Ga4ZrO8 (space group C2/m) was studied in HSE06 hybrid DFT, where its energy of formation equals -2.3 eV per atom.
Within r2SCAN meta-GGA, Ba$_2$O$_4$Th (space group Pbam, No. 55) is found to have an elongation of the equilibrium shape of 1.065, a flatness of the equilibrium shape of 1.08, a share of the equilibrium shape on its main form of face of 33 %, a mean surface energy of the equilibrium shape of 0.75 J/m², a formation energy of a 5 nm particle of -3.281 eV per atom and a sphericity of the equilibrium shape of 0.93.
The (10$\bar{1}$) surface plane of Ag$_2$Ba$_2$Te$_3$ (space group C2/m, No. 12) was studied in the study of adsorption in HSE06+D4 (starting from r2SCAN's structures), where its adsorption energy of CO by HSE06+D4 equals -0.29 eV.
Within r2SCAN meta-GGA, B$_2$FeY (space group Pnma, No. 62) is found to have a density of 5.84 g/cm³, an energy above competing phases of 52 meV/atom, a cohesive energy of 5.70 eV/atom and a states at Fermi level of 0.27 per eV per atom.
Ge$_2$NiRuY (space group I$\bar{4}$m2, No. 119) was studied in r2SCAN meta-GGA, where its calculated band gap equals 0.0 eV.
CCaFe (space group P4/nmm, No. 129) was studied in r2SCAN+rVV10, where its largest atomic moment equals 1.10 μB, its magnetisation equals 0.00 T, its size of the spin polarisation at Fermi level equals 0.00 % and its lead of parallel spins over the best other order equals -18 meV per magnetic atom.
Experimentally, SrBi2Ta2O9 (Cmc21) has a volume of 13.64 Å³/atom (diffraction). Within HSE06 hybrid DFT, Aurivillius-phase strontium bismuth tantalate (space group Cmc2$_1$, No. 36) is found to have a volume of 14 Å³ per atom.
Ge$_8$Mg$_{16}$P$_{31}$SbSn$_8$ (space group P1, No. 1) was studied in r2SCANh, where its net moment equals 0.0 μB per atom.
Within r2SCAN+rVV10, As$_2$OY$_4$ (space group I4/mmm, No. 139) is found to have a volume of 22 Å³ per atom.
Within r2SCAN+rVV10, averaged at 300 K, GaO$_6$Sc$_3$ (space group Ia$\bar{3}$, No. 206) is found to have a mean hole mass of 7.17 mₑ.
Within evGW0 from r2SCAN, Cd3TeS2 (space group Fdd2) is found to have a least direct gap by evGW0 of 2.03 eV.
Within r2SCAN meta-GGA, NiRuSc (space group Imma, No. 74) is found to have a bulk modulus of 179 GPa.
Within the study of a defect (r2SCAN+rVV10, against HSE06's band edges), the Br$_{i}$ defect in CdMg$_2$S$_2$Se (space group Cmc2$_1$, No. 36) is found to have a defect's formation energy in mid-gap, under the growth that favours it of 2.07 eV and an interstitial's formation energy in mid-gap, from its element of 0.99 eV.
Within r2SCAN+rVV10, the (110) surface plane of Al$_2$AsSb (space group I$\bar{4}$2d, No. 122) is found to have an ionization potential of 5.3 eV.
Bi$_{16}$FeO$_{56}$Sn$_{15}$ (space group C2/m, No. 12) was studied in DFT (PBEsol), where its energy of formation equals -1.5 eV per atom.
Within r2SCAN meta-GGA, Na2Cu4In3 (space group C2/m) is found to have a density of 6.67 g/cm³, an energy above competing phases of 223 meV/atom, a cohesive energy of 2.69 eV/atom and a states at Fermi level of 0.28 per eV per atom.
Within r2SCAN+rVV10, β′-CuZn is found to have a net moment of 0.0 μB per atom.
GeHTaY (space group P4/nmm, No. 129) was studied in r2SCAN+rVV10, where its net moment equals 0.0 μB per atom.
Within r2SCAN meta-GGA, the (110) surface plane of GeLa$_2$Pd$_2$ (space group C2/c, No. 15) is found to have a work function of 2.2 eV.
Within r2SCAN meta-GGA, Ge$_2$Ru$_2$Tm (space group I4/mmm, No. 139) is found to have a volume of 17 Å³ per atom.
Experiment gives Sr2Ta2O7 (Cmcm) a band gap of 4.6 eV (powder). Sr2Ta2O7 (space group Cmcm) was studied in HSE06 hybrid DFT, where its calculated least direct gap equals 4.43 eV.
The (101) surface of Ba3SnO5 (space group I4/mcm) was studied in r2SCAN meta-GGA, where its surface energy equals 0.6 J/m².
Ti3CO3 (space group P21/m) was studied in r2SCAN meta-GGA, where its energy of formation equals -2.5 eV per atom.
Within r2SCANh, Al$_8$In$_3$MoSb$_{12}$ (space group P1, No. 1) is found to have an energy of formation of -0.2 eV per atom.